At the DFT-r2SCAN level, Cu6ZnBi (space group Pmm2) (-2% biaxial strain in the (010) plane) shows a volume of 13.9 A^3/atom. According to DFT-PBEsol, Na2SrCdSb2 (space group Pmc21) has a volume of 28.7 A^3/atom. At the DFT-PBE level, orthorhombic Pd-Ru-Fe compound PdRuFe4 (space group No. 67) (ε_biax = -1.2% in the (001) plane) shows a volume of 12.8 A^3/atom. According to DFT-PBE, TiC (space group P63mc) has a volume of 11.9 A^3/atom. Measurements on TiC (Fm-3m) find a volume of 10.13 Å³/atom (diffraction). At the DFT-PBE level, hexagonal MoSiC2 (space group No. 186) (ε_biax = -1% in the (0001) plane) shows a volume of 11.6 A^3/atom. At the DFT-PBE level, hexagonal SnO2 (tin oxide) (space group No. 180) shows a volume of 23.1 A^3/atom. When SnO2 (P42/mnm) is measured, the volume is 11.91 Å³/atom (diffraction). At the DFT-PBEsol level, Mn3Co6Ga2Ge (space group P-3m1) shows a volume of 11.2 A^3/atom. According to MACE-MPA-0 (machine-learned potential), Ge3ZrSn2O9 (space group Cmmm) has a volume of 14.1 A^3/atom.